| Crystal | Symmetry | Case | measured | Method | Remark | Result |
|---|---|---|---|---|---|---|
| InScK2O4 | P2/m | - | - | LDA | - | atomic volume 13.5 Å³/atom |
| ZnMg2O3 | P4/nmm | - | - | GGA-PBEsol | - | lowest zone-center optical phonon frequency (negative if imaginary) 112.2 cm-1; lattice thermal conductivity (κxx + κyy + κzz)/3 at 300 K 13.75 W/m-K; phonon thermal conductivity κph in the plane normal to c at 300 K 15.96 W/m-K; phonon thermal conductivity along the c-axis at 300 K 9.327 W/m-K; isotopically pure lattice thermal conductivity κ_pure at 300 K, averaged over x, y and z 14.11 W/m-K |
| chalcopyrite copper gallium diselenide | - | under biaxial strain of +0.75% in the (110) plane | unstrained CuGaSe2 (chalcopyrite, I-42d): a = 5.618, c = 11.01 Å (298 K), density 5.56 g/cm³ | r²SCAN | - | a-axis lattice constant 5.614 Å; cell length c 11.18 Å; volumetric mass density 5.489 g cm⁻³; average nearest-neighbor distance 2.419 Å; shortest Se–X distance (X in the first shell) 2.413 Å; longest center-to-vertex distance in the Se coordination polyhedron 2.442 Å |
| YAgTe2 | R3m | - | - | r2SCAN+SOC | - | calculated smallest valence-to-conduction band gap at the same k-point 0.968 eV |
| CdZn2BeTe4 | P-42m | - | - | HSEsol | - | calculated VBM–CBM gap 2.17 eV |
| PtLaSbO6 | P312 | - | - | QSGW | - | calculated smallest valence-to-conduction band gap at the same k-point 5.456 eV |
| ZnMg5O6 | P4/mmm | pressure: 1.5 GPa | - | PET-MAD-S 1.6 (machine-learned potential) | - | lattice thermal conductivity (κxx + κyy + κzz)/3 at 300 K 21.69 W/m-K; phonon thermal conductivity κph in the plane normal to c at 300 K 24.19 W/m-K; phonon thermal conductivity along the c-axis at 300 K 16.69 W/m-K; isotopically pure lattice thermal conductivity κ_pure at 300 K, averaged over x, y and z 23.05 W/m-K |
| InMn2B2 | Cmmm | - | - | LDA | - | atomic volume 9.9 Å³/atom |
| GaPtBa | P4/nmm | - | - | HSE | - | calculated VBM–CBM gap 0.00 eV |
| WAlGaO6 | P-31c | - | - | r²SCAN | - | calculated smallest valence-to-conduction band gap at the same k-point 3.112 eV |
| B2Al2P3As | P3m1 | - | - | PET-OMat-S (machine-learned potential) | - | single-crystal elastic constant C44 60.55 GPa; νH 0.220; empirically predicted hardness HV 10.37 GPa; isotropic aggregate VP 7.971 km/s; vt (polycrystal) 4.777 km/s; Debye temperature derived from elastic moduli 614.4 K |
| silver indium selenide (AgInSe2) | R-3m | [1-100] axis strained uniaxially by -0.75% | unstrained AgInSe2 (I-42d): highest zone-centre phonon 219 cm⁻¹ (single crystal, polarised far-infrared reflectivity at room temperature) | GGA-PBEsol | without LO-TO splitting | highest Γ-point phonon frequency 165 cm-1 |
| MnPdLaGe2 | I-4m2 | pressure: 10 GPa | - | r²SCAN | - | D(E) averaged from about 0.2 eV below to about 0.2 eV above EF 0.307 states/eV per atom; spin polarization P close to the Fermi level 12.85 %; highest spin magnetic moment among all atomic sites 3.828 μ_B |
| MoVTa10 | I4/mmm | - | - | HSE | - | E_form -0.03 eV/atom |
| cubic Ti2MgO4 | - | under biaxial strain of +1% in the (110) plane | - | LDA+U | - | D(E) averaged from about 0.4 eV below to about 0.4 eV above EF 0.557 states/eV per atom |
| zircon-type lutetium orthovanadate | I4_1/amd | - | - | GGA-PBEsol | - | static εr 12.1 |
| Al2InN3 | I-4m2 | under biaxial strain of +0.5% in the (001) plane | - | GGA-PBEsol | - | static εr 10.2 |
| Bi3Al3Cd2ZnTe3 | Cm | - | - | r²SCAN | - | lowest zone-center optical phonon frequency (negative if imaginary) 34.28 cm-1 |
| NiNb2 | I4/mcm | - | - | HSE | - | E_form -0.13 eV/atom |
| In2SbP | P-4m2 | - | - | HSE | - | calculated smallest valence-to-conduction band gap at the same k-point 0.357 eV |
| Mn2Fr2BrCl5 | Amm2 | [100] axis strained uniaxially by +1.6% | - | r²SCAN | not the ground state | magnetic moment per atom 1.00 μ_B/atom |
| Cd3ZnSe4 | R3m | at 3 GPa | - | r²SCAN | - | lowest zone-center optical phonon frequency (negative if imaginary) 22.75 cm-1 |
| AlBaSr2 | P4mm | - | - | r2SCAN-L | - | D(E) averaged from about 0.2 eV below to about 0.2 eV above EF 0.840 states/eV per atom; avg. Fermi velocity vF 2.916 10⁵ m/s |
| Zn2NiCuSr | Cmcm | - | - | HSE | - | D(E) averaged from about 0.2 eV below to about 0.2 eV above EF 0.397 states/eV per atom |